{"formula": "tetragonal BrCdF2K", "sg": "P4/mmm", "xc": "AFQMC", "cohesive energy of the solid [eV atom⁻¹]": 3.195}
{"formula": "orthorhombic C3HfSi2", "sg": "Pmm2", "xc": "PET-OMAD-S (machine-learned potential)", "remark": "without LO-TO splitting", "maximum zone-center phonon frequency (no LO-TO splitting) [cm⁻¹]": 796}
{"formula": "rhombohedral Ca2Pt3Sn", "sg": "R-3m", "xc": "DFT-PBEsol", "ΔHf [eV atom⁻¹]": -0.90}
{"formula": "orthorhombic AlB2GaN4", "sg": "Amm2", "xc": "optB86b-vdW", "ΔHf [eV atom⁻¹]": -0.91}
{"formula": "hexagonal Ni3W", "sg": "P63/mmc", "case": "using the WIr3 cell parameters", "xc": "DFT-r2SCAN", "remark": "doubtful", "density of states within about 0.2 eV of the Fermi energy [states/eV per atom]": 0.843}
{"formula": "tetragonal CuPt2Ta", "sg": "I4/mmm", "xc": "DFT-PBEsol", "ΘD (elastic) [K]": 320.7}
{"formula": "LaZnP", "sg": "Cmcm", "xc": "DFT-PBEsol", "V/N [A^3/atom]": 20.1}
{"formula": "monoclinic Bi2Sn2O7 (bismuth stannate)", "sg": "C2/m", "xc": "DFT-HSE06", "V/N [A^3/atom]": 17.3}
{"formula": "tetragonal HgP2", "sg": "I4122", "xc": "PET-OMAD-S (machine-learned potential)", "C44 [GPa]": 30.51, "VRH Poisson's ratio": 0.288}
{"formula": "tetragonal BaPtSi3", "sg": "I4mm", "xc": "HISS+SOC", "calculated energy band gap [eV]": 0.00, "expt.": "band gap 0 eV (a metal, no gap)"}
{"formula": "rhombohedral Pt3SSe2Te3", "sg": "R3", "xc": "PET-OMat-S (machine-learned potential)", "remark": "doubtful: it includes the strain energy of another functional's geometry", "ΔHf [eV atom⁻¹]": -0.37}
{"formula": "CaSr3S4", "sg": "P4/mmm", "case": "+1.5% biaxial strain in the (100) plane", "xc": "MVS", "calculated min. direct gap [eV]": 3.102}